Computed values

We ran LDA+U on Sr₂TiMnO₆ in P4/mmm, tetragonal (remark: not the ground state) and found that its largest spin moment on one atom is 2.790 μB.

We ran DFT-PBE on the (001) ordered Hf₀.₆Zr₀.₄ surface in C2/m, monoclinic (14.5 Å film) and found that its work function is 3.7 eV.

When the (110) pyrite iridium oxide surface (8.6 Å film) is calculated with DFT-PBEsol, the density of states within about 0.2 eV of the Fermi level is 0.661 states/eV per atom.

We ran r2SCAN+D3(BJ) on HfTaTe4 in P-3m1 and found that its lattice constant a is 3.827 Å and its lattice constant c is 13.59 Å.

When sinoite (disilicon dinitride oxide) is calculated with DFT (r2SCAN), the volume is 12 Å³/atom. Measurements on it find a volume of 11.82 Å³/atom (diffraction).

We ran DFT-PBEsol on the (110) surface of CoNiAl2 in Pmm2 (8.7 Å film) and found that its work function is 4.6 eV.

We ran DFT-PBE on an ultrathin sheet of ordered W₀.₅Mo₀.₅S₂ in Cm, monoclinic (2 layers) and found that its hole mass (harmonic mean over directions) is 0.973 m_e.

We ran DFT-PBEsol on ordered In₀.₅Ga₀.₅Sb in R3m, rhombohedral (remark: doubtful) and found that its density of states within about 0.4 eV of the Fermi level is 0.055 states/eV per atom.

We ran r2SCAN+D3(BJ) on ordered SnS₁.₅Se₀.₅ in Cm, monoclinic and found that its theoretical widest gap near the Fermi level is 1.395 eV and its theoretical gap between filled and empty levels is 1.395 eV.

When the (110) ordered Ge₀.₅Si₀.₅O₂ surface in C222₁, orthorhombic (10.0 Å film) is calculated with revTPSS, the electron affinity is 4.1 eV.

When BaPbS₂ in P2₁/c, monoclinic is calculated with PET-OMat-S (machine-learned potential), the energy of formation is -1.3 eV/atom.

When Hᵢ× in HfZrGe₂O₈ in I4̄, tetragonal (24-atom cell, from the pure elements) is calculated with revPBE (remark: doubtful: it includes the strain energy of another functional's geometry), the defect formation energy is 3.0 eV.